Sb2Sn2O7 (space group Fd-3m, no. 227); BLYP; mean electron mass: 0.42 electron masses
Mg2Si2As3P (space group C2, no. 5); DFT-PBEsol; hole mass (harmonic mean over directions): 0.249 m_e; shear modulus (Hill average): 28.13 GPa; Young's modulus (Hill average): 73.78 GPa; highest zone-centre vibration of the computed cell: 452.5 cm⁻¹; energy of mixing from MgSiP2 and MgSiAs2 in the I-42d structure: 1.942 meV/atom; Poisson's ratio (Hill average): 0.312
2H-tungsten(IV) sulfide, atomically thin sheet, 3 monolayers; DFT (LDA); electron affinity: 4.29 eV [lab value: WS2 (R3m): electron affinity 3.62 eV (film, 1 layer, inverse photoemission with UPS)]
BaSrNiWO6 (space group F-43m, no. 216); DFT-PBEsol; lattice constant a: 7.930 Å
ScInN2(11-20) surface (space group R-3m, no. 166), slab thickness = 11.5 Å; DFT-PBE; electron affinity: 3.82 eV
Li9Al4(1 0 0) surface (space group P-1, no. 2), slab thickness = 8.7 Å; PET-MAD-S 1.6 (machine-learned potential); surface energy: 0.98 J/m²
ZnTe (space group F-43m), (110) surface, 4.3 Å film; hybrid DFT (HSE06); theoretical band gap: 3.23 eV [lab value: bulk ZnTe (cubic, F-43m): band gap 2.25 eV (300 K)]
SnGe(0001) surface (space group R-3m, no. 166), slab thickness 7.2 Å, H-passivated; DFT (r2SCAN); ionization potential: 4.79 eV
Hg4ZnTe5 (space group Imm2), (100) surface, 4.5 Å film; DFT (LDA); surface energy: 0.25 J/m²
MgZn3S4(11-20) surface (space group P3m1, no. 156), slab thickness = 7.7 Å; RPBE (remark: doubtful: it includes the strain energy of another functional's geometry); surface energy: 0.34 J/m²
Ag12AlSiSb2 (space group Fmm2, no. 42); PET-MAD-S 1.6 (machine-learned potential); volume: 18.1 Å³ per atom
Si3GeO8 (space group P3m1, no. 156); PBEsol+D3(BJ) (remark: doubtful: it includes the strain energy of another functional's geometry); energy of mixing from SiO2 and GeO2 in the P63/mmc structure: 14.30 meV/atom